Simulation summary

Task: estimate the PET-MAD-S 1.6 (machine-learned potential) result for Mo₁₀AlSn in C2/m.
Answer: formation energy 0.1 eV atom⁻¹

Task: estimate the PET-MAD-S 1.6 (machine-learned potential) result for SnHgS2 in R3m.
Answer: formation energy -0.3 eV atom⁻¹

Task: estimate the DFT (r2SCAN) result for TiNb2TaC4 in Pmm2.
Answer: formation energy -0.8 eV atom⁻¹

Task: estimate the hybrid DFT (HSE06) result for Ti₄HfRu in P4/mmm.
Answer: formation energy -0.3 eV atom⁻¹

Task: estimate the DFT (LDA) result for ZnLaYAl in F4̄3m.
Answer: formation energy -0.3 eV atom⁻¹

Q: What does hybrid DFT (HSE06) give for KAg₂PSe₄ in I4̄2m?
A: The formation energy is -0.5 eV atom⁻¹.

Task: estimate the DFT (PBEsol) result for Cu₃SbSe₄ in I4̄2m.
Answer: formation energy -0.2 eV atom⁻¹
As measured, it has a formation enthalpy of -178 kJ/mol (at 298 K, by electromotive force measurements).

Q: What does DFT (LDA) give for CsY₂TlSe₄ in P6̄m2?
A: The formation energy is -1.6 eV atom⁻¹.

Q: What does DFT (PBEsol) give for YCuAl in P6̄2m?
A: The formation energy is -0.5 eV atom⁻¹.

Q: What does TPSS give for In₃BP₃Sb in P3m1 (remark: doubtful: it includes the strain energy of another functional's geometry)?
A: The formation energy is 0.3 eV atom⁻¹.

Q: What does DFT (r2SCAN) give for Sr₂Pb₄Te₅S in C2/m?
A: The formation energy is -1.0 eV atom⁻¹.

Task: estimate the OFR2 result for Al8Ge in I4/mmm (remark: doubtful: it includes the strain energy of another functional's geometry).
Answer: formation energy 0.1 eV atom⁻¹